compound; symmetry; case; functional; remark; result; expt.
MgCd2S2Se; P1; -; r²SCAN; -; min. optical phonon freq. at Γ (imag. as negative) 57.12 cm^-1; -
LiTaIrAl; F-43m; -; PBEsol on HSE06 bands + spin-orbit coupling; -; "spherically averaged electron mobility μ_n (300 K) 353.4 cm2/V·s; one-third of the trace of the hole mobility tensor at 300 K 514.1 cm2/V·s"; -
RbNaAsH; P3m1; -; PBEsol; -; ΔH_f -0.3 eV per atom; -
Ru3PtGeSi3; P4mm; -; PET-MAD-S 1.6 (machine-learned potential); -; "Hill shear modulus 73.46 GPa; VRH-averaged elastic modulus E 196.5 GPa; c11 327.4 GPa; c12 150.6 GPa; c13 137.5 GPa; c33 310.4 GPa"; -
Li2PbGeS4; I-42m; uniaxial strain ε = -2.4% along [001]; PET-OMAD-S (machine-learned potential); -; average volume per atom 20 Å³/atom; -
HfNb3S6; R-3; -; PBEsol+DMFT; -; "largest paramagnetic-state d-shell local moment at long times 0.000 Bohr magnetons; largest instantaneous d-electron local moment 1.655 Bohr magnetons"; -
CoN; F-43m; uniaxial strain ε = -3% along [110]; HSE06; -; min. optical phonon freq. at Γ (imag. as negative) 656.3 cm^-1; -
SiO2; Ibam; -1.2% biaxial strain in the (010) plane; r²SCAN; -; average volume per atom 13 Å³/atom; unstrained SiO2 (P3221): volume = 12.57 Å³/atom (diffraction)
CdZnGeSe4; I-4; uniaxial strain ε = +1.2% along [100]; PET-MAD-S 1.6+D3(BJ) (machine-learned potential); -; average volume per atom 25 Å³/atom; -
NaPt2Se3; R-3m; -; r²SCAN; doubtful; static dielectric constant ε_0 15; -
MgCdSTe; R3m; +2% (0001) biaxial strain; MS1; -; average volume per atom 30 Å³/atom; -
Nb3VC2Si2; Pm; -; SOGGA; -; ΔH_f -0.6 eV per atom; -